- FeNbF6 (iron niobium fluoride) [Fm-3m]: rVV10 compression modulus 81 GPa
- TiPdNi2Ge2 (titanium palladium nickel germanide) [P4mm]: r2SCAN density of states N(E) averaged over approximately EF ± 0.2 eV 0.652 states/eV per atom, spin polarisation of the electronic states near the Fermi level -16.28 %, polycrystalline shear modulus in the Voigt-Reuss-Hill approximation 54.67 GPa, E_Hill 147.2 GPa, single-crystal elastic constant C11 206.9 GPa, single-crystal elastic constant C12 122.9 GPa
- As2In5P2Sb [P1], P1 ordering, 67% unlike pairs: HSE06 cell parameter a 6.109 Å, b-axis lattice constant 7.470 Å, c-axis length 7.475 Å, mass density 5.303 g/cm³, average nearest-neighbour interatomic distance 2.603 Å
- Br6C6 [P2_1/c]: r2SCAN+D3(BJ)-ATM+SOC conduction-band effective mass 0.66 mₑ
- Sr2HfFeO6 [Fm-3m]: LDA calculated energy band gap 0.00 eV
- FrRb2TaTe4 [I-42m]: PBEsol E_f -0.70 eV per atom
- corundum-type In2O3 [R-3c]: HSE06 (remark: doubtful) hole conductivity effective mass (directional harmonic mean) 1.437 mₑ
- Pt-Ni-Cd compound PtNi2Cd4 [R-3m]: SevenNet-l3i5 (machine-learned potential) single-crystal elastic constant C44 25.51 GPa, Voigt-Reuss-Hill Poisson ratio ν_VRH 0.396, aggregate compressional wave velocity VP 3.396 km s⁻¹, transverse wave speed cT in a polycrystalline solid 1.410 km s⁻¹, Debye temperature ΘD from the average sound velocity 176.5 K
- AgAsAuMnTe4 [I-4]: r2SCAN density of states N(E) averaged over approximately EF ± 0.2 eV 0.226 states/eV per atom, spin polarisation of the electronic states near the Fermi level 48.80 %, largest single-site spin moment (m_max) 4.205 Bohr magnetons
- HfS3 (hafnium sulfide) [Cmcm], -1% (010) biaxial strain: rev-vdW-DF2 calculated minimum direct band gap 0.851 eV; vs experiment: HfS3 (monoclinic ZrSe3-type, P21/m): smallest direct gap 2.3 eV (nanostructure, UV-vis-NIR absorption)
- Co-Ni compound CoNi5 [P2/m], (100) in-plane biaxial strain of +1.5%, no out-of-plane cell relaxation: MEAM (force field) strain energy per atom 6.821 meV atom⁻¹, direction-averaged in-plane stress σip (positive for tension) 6.392 GPa
- Ge3HfO8 [P-1], P-1 ordering, 46% unlike pairs: PET-MAD-S 1.6+D3(BJ) (machine-learned potential) volume 9.8 Å3/atom